1. ZnLi3Na3O4 (space group P6_3mc, No. 186): HSE06 calculated band gap Eg 4.3 eV
2. LuTaO4 (space group I41/a): r2SCAN, of the electrons alone, at long wavelengths optical anisotropy Δn 0.056, refractive index 2.088
3. X2-scandium oxyorthosilicate: r2SCAN compression modulus 134 GPa
4. Cu2Ba3O5 (space group Immm, No. 71): r2SCAN+U formation enthalpy -2.1 eV atom⁻¹
5. LaAc3Al4O12 (space group Im-3m), temperature: 300, grain: 20: HSE06 lattice part of the thermal conductivity parallel to c at 300 K (Boltzmann transport theory, HSE06 hybrid DFT) 11.00 W m-1 K-1
6. Ti6Sb2O (space group P-3m1), start: r²SCAN: G0W0 from r2SCAN inelastic lifetime τ of 2 eV electrons in the G0W0 approximation 3.8 fs, hot-electron inelastic mean free path at 2 eV calculated with G0W0 0.6 nm, quasihole lifetime at 2 eV from one-shot GW 2.9 fs, inelastic scattering length of holes at 2 eV in the G0W0 approximation 0.4 nm, hot-electron inelastic mean free path at 5 eV calculated with G0W0 0.4 nm
7. ScLuH2O2 (space group P-4m2, No. 115): DD-r2SCANH with spin-orbit coupling calculated band gap Eg 4.8 eV
8. orthopyroxene zinc metasilicate: r2SCAN, of the electrons alone, at long wavelengths optical anisotropy Δn 0.036, refractive index 1.748; vs experiment: ZnSiO3 (amorphous): refractive index 1.65 (at 589 nm)
9. W12Nb2Ti2La8O51 (space group P-3, No. 147): r2SCAN magnetization M 0.0 μB/atom
10. CaBaSbI (space group R3m, No. 160): rev-vdW-DF2 crystal density 4.51 g/cm^3, energy relative to competing phases 39 meV per atom
11. PtZrSi (space group F-43m, No. 216): r2SCAN average volume per atom 19 Å^3/atom; vs experiment: PtZrSi (Pnma): volume 16.17 Å³/atom (295 K, diffraction)
12. ZrNb2WO4(AsO4)4 (space group P4), carriers: holes: HSE06 with spin-orbit coupling where it matters, at 300 K HSE06 density-of-states hole mass mdh 4.47 m_e